Computed values

Calculations on Nb₂V₂Cr₆CoNi [P2/m] with MACE-MPA-0 (machine-learned potential) yield an average volume per atom of 13.0 A^3/atom.
Calculations on MnFeCoPd [I4̄m2] with SevenNet-l3i5 (machine-learned potential) (remark: not the ground state) yield an average volume per atom of 12.3 A^3/atom.
Calculations on cubic aluminum nitride [F4̄3m] with MEAM (force field) yield an average volume per atom of 10.4 A^3/atom. Experimentally, AlN (P63mc) has a volume of 10.43 Å³/atom (diffraction).
With PET-OMat-S (machine-learned potential), we obtain for U2Hf [P6/mmm] an average volume per atom of 20.7 A^3/atom.
Calculations on Ta3Pd2 [I4/mmm] (+1.5% biaxial strain in the (100) plane) with r²SCAN yield an average volume per atom of 16.9 A^3/atom.
Calculations on AuCu₂GaS₄ [P1] with r²SCAN yield an average volume per atom of 19.1 A^3/atom.
Calculations on C₁₀H₁₄O₄Pt [P1̄] (+0.5% biaxial strain in the (001) plane) with rVV10 yield an average volume per atom of 9.2 A^3/atom. Experimentally, unstrained C10H14O4Pt (P-1) has a volume of 9.54 Å³/atom (200 K, diffraction).
Calculations on dizirconium carbide (Zr₂C) [Pnma] with r²SCAN yield an average volume per atom of 17.3 A^3/atom.
With vdW-DF3-opt1, we obtain for Ru₂RhAl₄ [R3̄m] an average volume per atom of 14.8 A^3/atom.
With GGA-PBEsol, we obtain for Mo2Zn2C [P63/mmc] an average volume per atom of 14.2 A^3/atom.
Calculations on TaSi₃C₂Ge₂ [P4̄m2] with vdW-DF2 yield an average volume per atom of 16.1 A^3/atom.
Calculations on bismuth oxyselenide (Bi₂O₂Se) [I4/mmm] with r²SCAN yield an average volume per atom of 18.6 A^3/atom. Experiment gives it a volume of 18.49 Å³/atom (diffraction).